1. AgCuAl2 (No. 47): GAM formation energy 0.0 eV/atom
2. WNb5C6 (P-6m2): DFT (PBEsol) elastic constant C33 755.8 GPa, elastic constant C44 70.52 GPa, Poisson's ratio (Hill average) 0.314, longitudinal speed of sound in a polycrystal 7.298 km/s, transverse speed of sound in a polycrystal 3.797 km/s, elastic Debye temperature 566.3 K
3. YInSc2Ga2N6 (No. 8), at the lattice parameters of YInSc2Al2N6: DFT (PBEsol) static dielectric constant 50
4. Mg3PBrI2 (No. 6): rMGGAC electron effective mass 0.33 m_e
5. SbNO (No. 9), (001) plane strained biaxially by +0.5%: rev-vdW-DF2 (remark: doubtful: it relaxed to a cell whose proportions differ from the given one's by over 8%) lowest optical phonon at the zone centre (negative if imaginary) 154.5 cm⁻¹
6. wurtzite zinc monosulfide (No. 186): SOGGA11 volume 21 Å³/atom [observed: volume 19.81 Å³/atom (diffraction)]
7. InSb3STe5 (No. 6), at the lattice parameters of BiSb3STe5: MACE-MPA-0+D3(BJ) (machine-learned potential) (remark: without LO-TO splitting) highest zone-center phonon 177 cm-1
8. HfPtSe3Te (P3m1), +1.5% biaxial strain in the (0001) plane: rVV10 calculated band gap 0.0 eV
9. In3BN3P (P3m1), -2% biaxial strain in the (11-20) plane: DFT (PBEsol) calculated band gap 0.0 eV
10. Y4Al3GaO12 (No. 2): DFT (PBEsol) electron effective mass 0.59 m_e
11. Zn2Hg2SeTe3 (P3m1), -1.6% biaxial strain in the (10-10) plane: HSE06 hybrid DFT calculated smallest direct gap 0.373 eV, energy relative to the unstrained cell 4.250 meV/atom, mean in-plane stress, positive in tension -1.359 GPa
12. β-CuCNS (No. 186), (10-10) plane strained biaxially by +0.5%: DFT (PBEsol) volume 17 Å³/atom [observed: unstrained CuCNS (Pbca): volume 16.53 Å³/atom (diffraction)]
13. mercury monoxide (HgO) (No. 186): r2SCAN meta-GGA (remark: doubtful: two programs disagree under PBEsol) lattice constant c 28.29 Å
14. In2PbBr6 (R3): PET-OMat-S+D3(BJ) (machine-learned potential) lowest optical phonon at the zone centre (negative if imaginary) 29.85 cm⁻¹
15. Ga4As2BiP (No. 82): HSE06 hybrid DFT formation energy -0.3 eV/atom
16. GaAl6BN8 (No. 216), under 6 GPa pressure: r2SCAN meta-GGA lowest optical phonon at the zone centre (negative if imaginary) 200.3 cm⁻¹, mean lattice thermal conductivity at 300 K 45.69 W/(m K), mean lattice thermal conductivity at 300 K with a single isotope of each element 47.01 W/(m K)
17. defect chalcopyrite cadmium indium telluride: r2SCAN meta-GGA lowest optical phonon at the zone centre (negative if imaginary) 46.74 cm⁻¹, mean lattice thermal conductivity at 300 K 2.778 W/(m K), lattice thermal conductivity across the c axis at 300 K 2.564 W/(m K), lattice thermal conductivity along the c axis at 300 K 3.204 W/(m K), mean lattice thermal conductivity at 300 K with a single isotope of each element 2.809 W/(m K) [observed: thermal conductivity 1.2 W/(m K) (300 K)]
18. ZrSiC2 (No. 156), under 10 GPa pressure: DFT-LDA volume 12 Å³/atom
19. B19 MoPt, [010], [001] shear strain component = +3.6%: r2SCAN meta-GGA mean distance to the nearest neighbour 2.729 Å, shortest distance from Pt to its first shell of neighbours 2.729 Å, longest distance from Pt to its first shell of neighbours 2.872 Å
20. AgSbSn (No. 107): PBEsol+SOC (remark: doubtful) mean Fermi velocity 7.866 10⁵ m/s
21. Sn2Se5 (No. 12): DFT (PBEsol) electron effective mass 0.14 m_e
22. ScNaTe2 (No. 113): r2SCAN meta-GGA lowest optical phonon at the zone centre (negative if imaginary) -61.46 cm⁻¹
23. Ba2AuN (No. 160): DFT-LDA volume 26 Å³/atom
24. HfCo3Al2 (No. 123): DFT (PBEsol) formation energy -0.5 eV/atom